First-principles data

cubic Mg3ZnS4 in No. 215, (210) facet by r²SCAN -> surface energy per unit area 0.87 J m-2
tetragonal BaAg2SiS4 in No. 121 by HSE -> theoretical Eg^dir 2.50 eV, theoretical band gap including spin-orbit coupling 2.00 eV; vs measured: smallest direct gap 2.7 eV (powder, diffuse reflectance), band gap 2.32 eV (powder, diffuse reflectance)